PBEsol predicts that Mg<sub>2</sub>CdZn<sub>3</sub>Te<sub>6</sub> (P3m1) (remark: without LO-TO splitting) has a top zone-centre optical mode of 286 cm^-1. r2SCAN gives Rb<sub>2</sub>GeF<sub>4</sub>Br<sub>2</sub> (I4/mmm) ((100) in-plane biaxial strain of +0.75%) (remark: without LO-TO splitting) a top zone-centre optical mode of 582 cm^-1. PBEsol gives Mg2Zn3S3Se2 (R3m) (remark: without LO-TO splitting) a top zone-centre optical mode of 384 cm^-1. PBEsol gives Mg<sub>6</sub>Ir<sub>2</sub>Au (P-3m1) (remark: without LO-TO splitting) a top zone-centre optical mode of 336 cm^-1. r2SCAN predicts that In<sub>3</sub>P<sub>2</sub>Sb (I-4m2) (remark: without LO-TO splitting) has a top zone-centre optical mode of 306 cm^-1. Measurements on In3P2Sb (alloy, F-43m) find a highest zone-centre phonon of 295 cm⁻¹ (film, room-temperature Raman scattering). HSE06 predicts that W<sub>3</sub>S<sub>8</sub>O (Cmmm) (at 6 GPa) (remark: without LO-TO splitting) has a top zone-centre optical mode of 574 cm^-1. MACE-MPA-0 (machine-learned potential) gives Yb<sub>2</sub>ScInO (P4/mmm) (remark: without LO-TO splitting) a top zone-centre optical mode of 267 cm^-1. PBEsol gives Al<sub>8</sub>P<sub>7</sub>As (R3m) (remark: without LO-TO splitting) a top zone-centre optical mode of 478 cm^-1. r2SCAN predicts that delafossite LaCuO<sub>2</sub> (R-3m) ((0001) in-plane biaxial strain of +1.2%) (remark: without LO-TO splitting) has a top zone-centre optical mode of 650 cm^-1. As measured, unstrained LaCuO2 (3-layer polytype, R-3m) has a highest zone-centre phonon of 652 cm⁻¹ (powder, Raman). PBEsol gives Zr<sub>3</sub>Co<sub>2</sub>In<sub>3</sub> (P-62m) (remark: without LO-TO splitting) a top zone-centre optical mode of 216 cm^-1. r2SCAN predicts that Ba<sub>4</sub>BiAsO<sub>8</sub> (Cmmm) (-1.5% axial strain in the [100] direction) (remark: without LO-TO splitting) has a top zone-centre optical mode of 681 cm^-1. r2SCAN predicts that Zr<sub>2</sub>VB<sub>4</sub> (Immm) ((001) in-plane biaxial strain of +2.4%) (remark: without LO-TO splitting) has a top zone-centre optical mode of 879 cm^-1. SevenNet-l3i5 (machine-learned potential) predicts that PdAl2F6 (Fm-3m) (remark: without LO-TO splitting) has a top zone-centre optical mode of 537 cm^-1. MACE-MPA-0 (machine-learned potential) predicts that ZrAgGe<sub>2</sub> (P4/nmm) (remark: without LO-TO splitting) has a top zone-centre optical mode of 215 cm^-1. PBEsol gives K2CaPbBr6 (R3) (remark: without LO-TO splitting) a top zone-centre optical mode of 181 cm^-1. PET-MAD-S 1.6 (machine-learned potential) predicts that CdZn<sub>2</sub>S<sub>2</sub>Se (C222) ((001) in-plane biaxial strain of +1%) (remark: without LO-TO splitting) has a top zone-centre optical mode of 314 cm^-1. r2SCAN gives Mg<sub>2</sub>ScPb (P4/mmm) (remark: without LO-TO splitting) a top zone-centre optical mode of 259 cm^-1. r2SCAN gives InSnSb (F-43m) (at the lattice parameters of AgSnSb) (remark: without LO-TO splitting) a top zone-centre optical mode of 144 cm^-1. PBEsol predicts that Li<sub>3</sub>AgCl<sub>4</sub> (R3m) ((0001) in-plane biaxial strain of +1%) (remark: without LO-TO splitting) has a top zone-centre optical mode of 400 cm^-1. PBEsol predicts that CZTSe (I-42m) (-2.4% axial strain in the [110] direction) (remark: without LO-TO splitting) has a top zone-centre optical mode of 227 cm^-1. In the lab, unstrained Cu2ZnSnSe4 (I-4) shows a highest zone-centre phonon of 236 cm⁻¹ (powder, Raman). HSE06 predicts that RuRhPt<sub>4</sub>Al<sub>6</sub> (I4/mmm) (remark: without LO-TO splitting) has a top zone-centre optical mode of 383 cm^-1. PET-OMAD-S+D3(BJ) (machine-learned potential) predicts that PbHg<sub>4</sub>Se<sub>5</sub> (I-4m2) (remark: without LO-TO splitting) has a top zone-centre optical mode of 175 cm^-1. MACE-MPA-0 (machine-learned potential) predicts that LiZn2ScO4 (I-42m) (remark: without LO-TO splitting) has a top zone-centre optical mode of 573 cm^-1. PBEsol gives KNa<sub>2</sub>SbO<sub>4</sub> (I-42m) (remark: without LO-TO splitting) a top zone-centre optical mode of 696 cm^-1. PBEsol predicts that YHfPt4Ga2 (P-6m2) (remark: without LO-TO splitting) has a top zone-centre optical mode of 215 cm^-1. r2SCAN predicts that Ba3V2O8 (R-3m) (-1.5% uniaxial strain along [1-100]) (remark: without LO-TO splitting) has a top zone-centre optical mode of 872 cm^-1. PET-MAD-S 1.6 (machine-learned potential) gives alpha-titanium (P6<sub>3</sub>/mmc) (remark: without LO-TO splitting) a top zone-centre optical mode of 192 cm^-1. r2SCAN+D3(BJ)-ATM predicts that Rb<sub>3</sub>K<sub>3</sub>OSe<sub>2</sub> (Fmm2) (remark: without LO-TO splitting) has a top zone-centre optical mode of 355 cm^-1. PBEsol gives Ti<sub>6</sub>CoSe<sub>2</sub> (P-62m) (remark: without LO-TO splitting) a top zone-centre optical mode of 319 cm^-1. B3LYP gives ZnTlAlSe3Te (P1) (-0.5% biaxial strain in the (001) plane) (remark: without LO-TO splitting) a top zone-centre optical mode of 339 cm^-1. AM05 predicts that KBr2 (C2/m) (+4.5% biaxial strain in the (100) plane, other dimensions held) (remark: without LO-TO splitting) has a top zone-centre optical mode of 202 cm^-1. SevenNet-l3i5 (machine-learned potential) predicts that Ti2MnVPt4 (No. 65) (remark: without LO-TO splitting) has a top zone-centre optical mode of 224 cm^-1.